Task: estimate the HSE06 hybrid DFT result for Ac substituting for Ra in Ra2LuSbO6 (space group Fm-3m) (1 in 8).
Answer: calculated largest eigenvalue gap in the neighborhood of the Fermi level 4.719 eV and calculated energy gap between occupied and unoccupied states 0.000 eV

Task: estimate the HSE06 hybrid DFT result for a zirconium atom occupying a tin lattice site (Zr_Sn) in stannite-type Cu2ZnSnS4 (1 in 4).
Answer: calculated largest eigenvalue gap in the neighborhood of the Fermi level 1.507 eV and calculated energy gap between occupied and unoccupied states 1.507 eV

Q: What does PBE0+SOC give for an aluminum atom occupying an indium lattice site (Al_In) (site 3 of 3) in tetragonal Ga1 In6 N7 (space group I-4m2) (8.33% Al)?
A: The calculated largest eigenvalue gap in the neighborhood of the Fermi level is 1.617 eV and the calculated energy gap between occupied and unoccupied states is 1.617 eV.

Task: estimate the HSE06 hybrid DFT result for an indium atom occupying a copper lattice site (In_Cu) in cubic B1 C4 Cu1 N4 (space group P-43m) (1 in 4).
Answer: calculated largest eigenvalue gap in the neighborhood of the Fermi level 3.458 eV, calculated energy gap between occupied and unoccupied states 0.157 eV and total magnetization of the cell 2 Bohr magnetons

Task: estimate the DFT (PBEsol) result for tetragonal Br2 Cs2 O1 Rb2 (space group I4/mmm).
Answer: calculated largest eigenvalue gap in the neighborhood of the Fermi level 1.016 eV and calculated energy gap between occupied and unoccupied states 1.016 eV

Q: What does DFT (PBEsol) give for a neutral Zn interstitial in KZnB3O6 (space group P-1) (44-atom cell)?
A: The calculated largest eigenvalue gap in the neighborhood of the Fermi level is 2.563 eV and the calculated energy gap between occupied and unoccupied states is 2.563 eV.

Q: What does HSE06 hybrid DFT give for monoclinic Cd5 S5 Te1 Zn1 (space group Cm)?
A: The calculated largest eigenvalue gap in the neighborhood of the Fermi level is 1.400 eV and the calculated energy gap between occupied and unoccupied states is 1.400 eV.

Q: What does HSE06 hybrid DFT give for a bromine atom occupying a selenium lattice site (Br_Se) (site 2 of 6) in monoclinic Bi3 In1 Se6 (space group P2_1/m) (1 in 24)?
A: The calculated largest eigenvalue gap in the neighborhood of the Fermi level is 0.813 eV and the calculated energy gap between occupied and unoccupied states is 0.000 eV.
Experimentally, Bi1.5In0.5Se3 (alloy, R-3m) has a band gap of 0.6 eV (film, optical).

Task: estimate the PBEsol+U result for a neutral O vacancy (site 1 of 4) in LiNiSO4F (space group P-1) (32-atom cell).
Answer: calculated largest eigenvalue gap in the neighborhood of the Fermi level 3.136 eV and calculated energy gap between occupied and unoccupied states 3.136 eV

Task: estimate the r²SCAN0 result for monoclinic Cu2 Ge1 O4 (space group C2/c).
Answer: calculated largest eigenvalue gap in the neighborhood of the Fermi level 4.758 eV, calculated energy gap between occupied and unoccupied states 4.758 eV and highest spin moment of any atom 0.799 Bohr magnetons
When Cu2 Ge1 O4 (I41/amd) is measured, the ordered moment is 0.89 μB (for Cu, 2 K, neutron powder diffraction).

Q: What does HSE03 give for a neutral O vacancy (site 4 of 4) in MgCd3Zn2O6 (space group R3) (24-atom cell)?
A: The calculated largest eigenvalue gap in the neighborhood of the Fermi level is 1.408 eV and the calculated energy gap between occupied and unoccupied states is 1.408 eV.

Task: estimate the HSE06 hybrid DFT result for a lithium atom occupying a zinc lattice site (Li_Zn) (4-fold site) in orthorhombic O4 Ti1 Zn2 (space group Imma) (1 in 8) (remark: doubtful: a hybrid seldom loses a moment, so this one has probably kept a false state from its start).
Answer: calculated largest eigenvalue gap in the neighborhood of the Fermi level 3.130 eV, calculated energy gap between occupied and unoccupied states 0.000 eV, total magnetization of the cell 0.001 Bohr magnetons and highest spin moment of any atom 0.000 Bohr magnetons
In the lab, undoped O4 Ti1 Zn2 (cubic inverse spinel, Fd-3m) shows an optical gap of 3.56 eV (direct Tauc plot, phase assigned within multiphase powder, diffuse reflectance Tauc plot).

Task: estimate the r²SCAN+SOC result for a neutral W vacancy in LiInW2O8 (space group C2/c) (48-atom cell).
Answer: calculated largest eigenvalue gap in the neighborhood of the Fermi level 2.511 eV and calculated energy gap between occupied and unoccupied states 2.511 eV

Task: estimate the HSE06 hybrid DFT result for an antimony atom occupying a magnesium lattice site (Sb_Mg) in trirutile-type MgTa2O6 (1 in 4).
Answer: calculated largest eigenvalue gap in the neighborhood of the Fermi level 2.193 eV and calculated energy gap between occupied and unoccupied states 0.000 eV
In experiments on undoped MgTa2O6 (P42/mnm), the band gap is 4.28 eV (absorption edge in optical transmission).

Q: What does r2SCAN meta-GGA give for monoclinic Fe1 Sb1 Se1 (space group P2_1/c)?
A: The calculated largest eigenvalue gap in the neighborhood of the Fermi level is 0.710 eV and the calculated energy gap between occupied and unoccupied states is 0.710 eV.

Task: estimate the MVS result for a neutral sulfur vacancy (V_S) (site 2 of 2) in trigonal S5 Se1 Zn6 (space group P31m) (36-atom cell).
Answer: calculated largest eigenvalue gap in the neighborhood of the Fermi level 2.934 eV and calculated energy gap between occupied and unoccupied states 2.934 eV

Q: What does revTPSS give for Sb substituting for Te in YSiTe3 (space group P-31m) (1 in 18)?
A: The calculated largest eigenvalue gap in the neighborhood of the Fermi level is 0.385 eV and the calculated energy gap between occupied and unoccupied states is 0.036 eV.

Task: estimate the HSE06 hybrid DFT result for orthorhombic Pd1 S4 U2 (space group Fdd2).
Answer: calculated largest eigenvalue gap in the neighborhood of the Fermi level 1.190 eV, calculated energy gap between occupied and unoccupied states 1.190 eV and highest spin moment of any atom 1.906 Bohr magnetons

Q: What does HSE06 hybrid DFT give for a neutral Sn-on-Pb antisite (site 1 of 4) in Pb4Cd3SnSe8 (space group Pm) (32-atom cell)?
A: The calculated largest eigenvalue gap in the neighborhood of the Fermi level is 0.731 eV and the calculated energy gap between occupied and unoccupied states is 0.731 eV.

Task: estimate the HSE06 hybrid DFT result for In2Ga3Al3N8 (space group R3m).
Answer: calculated largest eigenvalue gap in the neighborhood of the Fermi level 2.715 eV and calculated energy gap between occupied and unoccupied states 2.715 eV

Q: What does HSE06 hybrid DFT give for S substituting for P in Ga4PAs3 (space group P-4m2) (1 in 4)?
A: The calculated largest eigenvalue gap in the neighborhood of the Fermi level is 1.349 eV and the calculated energy gap between occupied and unoccupied states is 0.000 eV.
In experiments on Ga4PAs3 (alloy, F-43m), the band gap is 1.72 eV (film, photoluminescence).

Task: estimate the HISS result for Fe substituting for Mo in MoO3-II (space group P21/m) (1 in 8).
Answer: calculated largest eigenvalue gap in the neighborhood of the Fermi level 3.167 eV, calculated energy gap between occupied and unoccupied states 3.167 eV, total magnetization of the cell 4 Bohr magnetons and highest spin moment of any atom 4.106 Bohr magnetons
In the lab, undoped MoO3 (orthorhombic alpha-MoO3, Pnma) shows a band gap of 3.2 eV.

Task: estimate the DD-r²SCANH result for a tungsten atom occupying a molybdenum lattice site (W_Mo) (site 1 of 2) in tetragonal Ag1 La1 Mo2 O8 (space group I-4) (25% W).
Answer: calculated largest eigenvalue gap in the neighborhood of the Fermi level 5.183 eV and calculated energy gap between occupied and unoccupied states 5.183 eV

Task: estimate the HSE06 hybrid DFT result for Ru substituting for Zn (site 2 of 4) in 8H-ZnS (space group P63mc) (1 in 24) (remark: doubtful).
Answer: calculated largest eigenvalue gap in the neighborhood of the Fermi level 0.769 eV
In the lab, undoped ZnS (8H, P63mc) shows a band gap of 3.83 eV.

Task: estimate the HSE06 hybrid DFT result for a neutral strontium vacancy (Vac_Sr) (site 1 of 2) in orthorhombic N3 Sr3 V1 (space group Cmcm) (28-atom cell) (remark: doubtful).
Answer: calculated largest eigenvalue gap in the neighborhood of the Fermi level 0.718 eV

Task: estimate the r2SCAN meta-GGA result for an arsenic atom occupying an oxygen lattice site (As_O) in zircon-type GdVO4 (1 in 24).
Answer: calculated largest eigenvalue gap in the neighborhood of the Fermi level 0.792 eV and calculated energy gap between occupied and unoccupied states 0.599 eV

Q: What does r²SCAN+SOC give for a sheet of Re1 S4 W1?
A: The calculated largest eigenvalue gap in the neighborhood of the Fermi level is 0.608 eV and the calculated energy gap between occupied and unoccupied states is 0.245 eV.

Task: estimate the HSE06 hybrid DFT result for triclinic Fe1 H1 O2 (space group P1).
Answer: calculated largest eigenvalue gap in the neighborhood of the Fermi level 3.305 eV, calculated energy gap between occupied and unoccupied states 3.305 eV and highest spin moment of any atom 4.185 Bohr magnetons
In the lab, Fe1 H1 O2 (α (goethite), Pnma) shows an ordered moment of 4 μB (for Fe).

Task: estimate the HSE06+D3(BJ) result for a silicon atom occupying a phosphorus lattice site (Si_P) in monoclinic Cu1 H4 O4 P2 (space group P2_1/c) (25% Si).
Answer: calculated largest eigenvalue gap in the neighborhood of the Fermi level 2.252 eV, calculated energy gap between occupied and unoccupied states 1.749 eV, total magnetization of the cell 1 Bohr magnetons and highest spin moment of any atom 0.781 Bohr magnetons

Task: estimate the DFT (PBEsol) result for Se substituting for Cl in NaCl (space group Immm) (under +0.75% of biaxial strain in the (110) plane, 1 in 16).
Answer: calculated largest eigenvalue gap in the neighborhood of the Fermi level 3.385 eV and calculated energy gap between occupied and unoccupied states 0.182 eV
Experiment gives undoped NaCl (NaCl structure, Fm-3m) a band gap of 8.5 eV (approximate value).

Q: What does DD-RSH-CAM give for MgCdZn6O8 (space group P3m1)?
A: The calculated largest eigenvalue gap in the neighborhood of the Fermi level is 3.883 eV and the calculated energy gap between occupied and unoccupied states is 3.883 eV.

Task: estimate the HSE06 hybrid DFT result for neutral interstitial silver (Ag_i) in rhombohedral Ag3 Cu1 F8 (space group R-3m) (24-atom cell) (remark: doubtful: a hybrid seldom loses a moment, so this one has probably kept a false state from its start).
Answer: calculated largest eigenvalue gap in the neighborhood of the Fermi level 1.985 eV, calculated energy gap between occupied and unoccupied states 0.000 eV, total magnetization of the cell 0.000 Bohr magnetons and highest spin moment of any atom 1.138 Bohr magnetons